{"formula": "ordered Mg0.5Zn0.5O", "sg": "P-4m2", "case": "under biaxial strain of -1.5% in the (001) plane", "xc": "optB88-vdW", "volume [Å³/atom]": 12}
{"formula": "Ti2Pb3C3Sn2", "sg": "R3m", "xc": "SevenNet-l3i5 (machine-learned potential)", "volume [Å³/atom]": 21}
{"formula": "Au5RuGd3", "sg": "R-3", "xc": "PBE+U", "volume [Å³/atom]": 22}
{"formula": "Cu", "lab value": "volume = 11.81 Å³/atom (diffraction)", "xc": "DFT (LDA)", "volume [Å³/atom]": 11}
{"formula": "Co3LiC", "sg": "Pm-3m", "case": "spin-restricted", "xc": "DFT-PBE", "volume [Å³/atom]": 10}
{"formula": "SnSi3CGe3", "sg": "Cm", "case": "under biaxial strain of +3% in the (001) plane", "xc": "PET-MAD-S 1.6 (machine-learned potential)", "volume [Å³/atom]": 20}
{"formula": "ordered Ta0.5Nb0.5SbO5", "sg": "Pm", "xc": "DFT-r2SCAN", "volume [Å³/atom]": 14}
{"formula": "ordered SnS0.5Se0.5", "sg": "Pmm2", "case": "-1.5% [010] uniaxial strain", "xc": "DFT-PBE", "volume [Å³/atom]": 27}
{"formula": "GaInO3", "sg": "R32", "lab value": "GaInO3 (P63/mmc): volume = 11.42 Å³/atom (diffraction)", "xc": "DFT (LDA)", "volume [Å³/atom]": 11}
{"formula": "tetradymite-type Sb2SeTe2", "sg": "R-3m", "case": "+2.25% [11-20] uniaxial strain", "lab value": "unstrained Sb2SeTe2 (R-3m): volume = 30.32 Å³/atom (302 K, diffraction)", "xc": "PBE+D3(BJ)", "volume [Å³/atom]": 30}
{"formula": "CdZn2SSe2", "sg": "Cm", "case": "-0.5% uniaxial strain along [100]", "xc": "DFT-PBEsol", "volume [Å³/atom]": 23}
{"formula": "TaSi5C6", "sg": "P3m1", "xc": "WC", "volume [Å³/atom]": 11}
{"formula": "In3Ru", "sg": "P4_2/mnm", "case": "under biaxial strain of +3.6% in the (001) plane", "xc": "DFT-PBEsol", "volume [Å³/atom]": 22}
{"formula": "TaZrC2", "sg": "R-3m", "case": "-1% [0001] uniaxial strain", "xc": "MACE-MPA-0 (machine-learned potential)", "volume [Å³/atom]": 12}
{"formula": "CuMgO2", "sg": "Amm2", "xc": "PBE+D3(BJ)", "volume [Å³/atom]": 10}
{"formula": "Sn7Si", "sg": "P3m1", "case": "-0.75% biaxial strain in the (0001) plane", "xc": "DFT (LDA)", "volume [Å³/atom]": 31}
{"formula": "Al2Ga3InP6", "sg": "P3m1", "xc": "DFT (LDA)", "volume [Å³/atom]": 21}
{"formula": "body-centered tetragonal ZnO", "lab value": "ZnO (P63mc): volume = 11.90 Å³/atom (293 K, diffraction)", "xc": "MACE-MPA-0 (machine-learned potential)", "volume [Å³/atom]": 13}
{"formula": "MoTaSi2", "sg": "R-3m", "xc": "DFT-PBE", "volume [Å³/atom]": 16}
{"formula": "PbLa2S4", "sg": "I-42d", "case": "-1.5% [110] uniaxial strain", "xc": "DFT-PBE", "volume [Å³/atom]": 24}
{"formula": "body-centered cubic Ag", "lab value": "Ag (Fm-3m): volume = 17.06 Å³/atom (diffraction)", "xc": "DFT-PBEsol", "volume [Å³/atom]": 17}
{"formula": "cubic RuSrO3", "lab value": "RuSrO3 (Pnma): volume = 12.08 Å³/atom (diffraction)", "xc": "CHGNet 0.3.0 (machine-learned potential)", "volume [Å³/atom]": 13}
{"formula": "ordered PtIn1.5Ga0.5", "sg": "P-4m2", "case": "-1% [100] uniaxial strain", "xc": "MACE-MPA-0 (machine-learned potential)", "volume [Å³/atom]": 22}
{"formula": "RhAuPb4", "sg": "I422", "xc": "PET-OMat-S (machine-learned potential)", "volume [Å³/atom]": 25}